{"formula": "Cs2 Mg1 Se8 Sn3", "sg": "P212121", "xc": "rev-vdW-DF2", "formation energy [eV/atom]": -0.75}
{"formula": "aluminium tribromide", "sg": "P21/c", "xc": "RPBE", "remark": "it relaxed far from the starting structure", "formation energy [eV/atom]": -1.17, "experiment": "formation enthalpy = -511.28 kJ/mol (single crystal, 298.15 K, calorimetry)"}
{"formula": "BaMnF4", "sg": "Cmc21", "xc": "vdW-DF2", "formation energy [eV/atom]": -3.46}
{"formula": "C15 yttrium dialuminide", "xc": "vdW-DF-cx", "formation energy [eV/atom]": -0.56, "experiment": "formation enthalpy = -160 kJ/mol (give or take 0.026, at 298 K, by high-temperature Calvet calorimetry)"}
{"formula": "chromous fluoride", "sg": "P21/c", "xc": "vdW-DF-cx", "formation energy [eV/atom]": -2.22, "experiment": "formation enthalpy = -778 kJ/mol (298 K)"}
{"formula": "antifluorite dipotassium monosulfide", "xc": "PBE+D3", "formation energy [eV/atom]": -1.15, "experiment": "formation enthalpy = -380.7 kJ/mol (298 K)"}
{"formula": "LuMnO3", "sg": "P63cm", "xc": "r²SCAN+D3", "formation energy [eV/atom]": -3.06}
{"formula": "palladium cobalt oxide delafossite", "xc": "revPBE+D3", "formation energy [eV/atom]": -0.74}